Simulation summary

| crystal | symmetry | system | theory | result | experimental value |
|---|---|---|---|---|---|
| trigonal Mo2Se3Te | P-3m1 | - | rSCAN | calculated E_gap 0.31 eV | Mo2Se3Te (alloy, P63/mmc): optical gap 1.42 eV (1 layer, photoluminescence peak) |
| SrTi2PbO6 | P4/mmm | at 2 GPa | HSEsol | calculated E_gap 3.22 eV | Pb0.5Sr0.5TiO3 (alloy): optical gap 3.55 eV (film) |
| tetragonal TiVCN | P4/mmm | - | DFT-LDA | average DOS within approximately ±0.2 eV of the Fermi level 0.528 states/eV per atom; average Fermi velocity 4.918 10⁵ m/s | - |
| rhombohedral Fe2Co2Ni | R3m | biaxially strained by -3% in the (0001) plane | SevenNet-0 (machine-learned potential) | E(ε) − E(0) -40.82 meV atom⁻¹; ⟨σ∥⟩ (tension positive) 7.096 GPa | - |
| HfSSe | - | isolated sheet | DFT (PBEsol) | electron affinity (EA) 5.03 eV | - |
| beta-Ti | - | - | DFT (PBE) | cell volume per atom 17.2 Å³/atom | volume 17.68 Å³/atom (298 K, diffraction) |
| hexagonal SnSiC2 | P6_3mc | - | DFT-LDA | CBM effective mass 0.36 m0 | - |
| hexagonal YRu3Si2 | P6/mmm | - | PET-OMat-S (machine-learned potential) | formation energy from the elements -0.64 eV per atom | - |